(11-20)-oriented Cu2PBr surface in R3m, #160, 5.5 Å film by PET-MAD-S 1.6 (machine-learned potential) (remark: doubtful: the cells may differ in a second way, such as a distortion that only some of them made, so their differences needn't come from the stated change) => surface energy γ 0.0 J/m2
(11-20)-oriented TiSiC2 surface in P3m1, #156, 8.1 Å film by PBE => computed VBM–CBM gap 1.0 eV
Ga2Al3NP4 in Cm, #8, Zn atom occupying a Ga lattice site (next to 4 P), 1 in 6 by PBEsol => unit-cell parameter a 12.34 Å, b 3.633 Å, lattice parameter c 9.158 Å, doped-site bond distance d_avg, averaged over the 4 nearest neighbours 2.315 Å, relative change in mean atomic volume -0.384 %
Sn2S3Se in C2/m, #12, isolated sheet, 2 layers by LDA => computed VBM–CBM gap 0.9 eV
AgSe, (110) film, about 10 Å thick, with Te for the outermost Se by r²SCAN+SOC => work function Φ 5.5 eV
Al4PAs3 in Amm2 by PBEsol => unit-cell parameter a 3.976 Å, b 7.952 Å, lattice parameter c 11.24 Å
TiTaC in P3m1, (11-20) surface, 6.1 Å film by r2SCAN => work function Φ 3.3 eV
Sr2CaGa3Ge3H3 in R3 by SevenNet-0+D3(BJ) (machine-learned potential) => polycrystalline shear modulus in the Voigt-Reuss-Hill approximation 16.07 GPa, Hill-averaged Young's modulus 43.33 GPa, highest Γ-point phonon frequency of the simulation cell 798.4 1/cm, mixing energy relative to CaGaGeH and SrGaGeH in the P3m1 structure 1.191 meV/atom, Hill-averaged Poisson ratio 0.348, polycrystalline longitudinal sound velocity 3.733 km s⁻¹
Ge2Sc2Se5 in P-3m1, #164, isolated sheet, 1 layer by HSE06 => EA 4.7 eV
In3Al2P3As2 in R3m, #160 by PBEsol => unit-cell parameter a 4.092 Å, lattice parameter c 50.31 Å, ρ 4.378 g cm⁻³, ⟨d_NN⟩ 2.471 Å, shortest interatomic contact 2.358 Å
SnGeTe2 in P4/mmm, (110) surface, 15.3 Å film by PBEsol => ⟨d_NN⟩ 2.912 Å, vertical distance between the film's topmost and bottommost nuclei 12.33 Å, shortest interatomic contact 2.760 Å
(001)-oriented orthorhombic NiSi surface in Pnma, #62, 8.3 Å film by PBE => work function Φ 4.4 eV [expt.: NiSi (Pnma): work function 4.84 eV]
Sc4AlGaN6 in Cmmm, #65 by HSE06 (remark: doubtful: it includes the strain energy of another functional's geometry) => mixing energy relative to Sc2GaN3 and Sc2AlN3 in the I4/mmm structure 1.236 meV/atom
Fe3CoPdNi in P4mm, #99 by vdW-DF2 => N(E) within ~0.4 eV of E_F 0.879 states/eV per atom, spin polarization near E_F -63.05 %, largest on-site spin moment 2.924 μ_B
(11-20)-oriented Sn2GeSi surface in R3m, #160, 8.6 Å film, hydrogen-capped by optB88-vdW (remark: doubtful: it includes the strain energy of another functional's geometry) => excess energy per unit surface area vs. the bulk and free H2 molecules 0.522 J/m2
(10-11)-oriented A-La2O3 surface, 8.9 Å film by r²SCAN+rVV10 => E_vac − E_VBM 2.4 eV
Cu3Sn in P63/mmc by r2SCAN => unit-cell parameter a 5.512 Å, lattice parameter c 4.280 Å
B1 CdSe by MACE-MPA-0 (machine-learned potential) => polycrystalline shear modulus in the Voigt-Reuss-Hill approximation 26.28 GPa, Hill-averaged Young's modulus 68.32 GPa, C11 97.03 GPa, C12 36.89 GPa, C44 24.01 GPa, Hill-averaged Poisson ratio 0.300 [expt.: CdSe (P63mc): shear modulus 15.3 GPa, Young's modulus 42 GPa, Poisson's ratio 0.37]
chalcopyrite CuAlSe2 by r²SCAN+D3(BJ)-ATM => V/N 21 A^3/atom [expt.: volume 21.54 Å³/atom (diffraction)]
(110)-oriented MnFeNi2 surface in P4/mmm, #123, 7.4 Å film by LDA => magnetic moment per atom 1.9 μ_B/atom
Mg4P2Se in P4/mmm, #123, Cl atom occupying a Se lattice site, 1 in 4 by LDA => unit-cell parameter a 5.293 Å, lattice parameter c 5.114 Å, doped-site bond distance d_avg, averaged over the 6 nearest neighbours 2.661 Å, relative change in mean atomic volume -0.573 %
HfTiSi2C4 in P3m1, #156 by MACE-MPA-0+D3(BJ) (machine-learned potential) => V/N 12 A^3/atom
(001)-oriented LiAg2 surface in P2/m, #10, 6.7 Å film by LDA (remark: doubtful) => N(E) within ~0.2 eV of E_F 0.319 states/eV per atom
MnFeCoNi5 in P4/mmm, neutral Co vacancy, 32-atom cell by PBEsol => N(E) within ~0.4 eV of E_F 0.951 states/eV per atom, spin polarization near E_F -17.58 %, M_tot per cell 40.08 μ_B, largest on-site spin moment 3.066 μ_B
(0001)-oriented α-quartz GeO2 surface in P3221, #154, 15.2 Å film by PBEsol => surface energy γ 0.6 J/m2
KZn2BO3Cl2 in R32, Se substituting for Cl, 1 in 8 by PBE => M_tot per cell 1 μ_B, largest on-site spin moment 0.827 μ_B
AsSbS3 in C2/m, #12 by LDA (remark: doubtful: the k-points may have missed a band edge, or a crossing of bands) => computed VBM–CBM gap 0.4 eV [expt.: AsSbS3 (amorphous): optical gap 1.93 eV (film, 298 K, indirect allowed Tauc fit, as-prepared, optical transmission)]
MnTe2 in Pa-3, #205 by PBEsol => N(E) within ~0.4 eV of E_F 0.867 states/eV per atom, spin polarization near E_F -78.69 %, largest on-site spin moment 1.179 μ_B [expt.: ordered moment 4.28 μB (for Mn, at 4 K)]
TaAs in I41md, (110) surface, 3.6 Å film by PBEsol => surface energy γ 2.0 J/m2
La2ScAlO6 in R-3, #148 by vdW-DF-C09 => V/N 12 A^3/atom
orthorhombic SiP, isolated sheet, 2 layers by PBE+D3(BJ) => computed VBM–CBM gap 1.5 eV [expt.: bulk SiP (Cmc21): band gap 1.71 eV]
stishovite (SiO2) in P42/mnm, (100) surface, 8.5 Å film by PBE => EA 4.1 eV [expt.: SiO2 (phase not stated): electron affinity 0.9 eV]